compound, space group, method, volume per atom [Å³ per atom], lab value
LaScAg2Cd2As4, #156, r2SCAN, 23, -
C12H7NO3, #2, r2SCAN+D3(BJ), 10, "volume = 10.20 Å³/atom (293 K, diffraction)"
sulvanite Cu3VS4, #215, PBEsol, 19, volume = 19.59 Å³/atom (diffraction)
ZrSPo, #62, vdW-DF2, 32, -
Cd2HgBeTe4, #8, PET-OMat-S (machine-learned potential), 33, -
Au4CuAg4, #121, MACE-MPA-0 (machine-learned potential), 19, -
CuZrP2, #129, MACE-MPA-0 (machine-learned potential), 15, -
TaPt7, #225, GFN1-xTB (tight binding), 17, -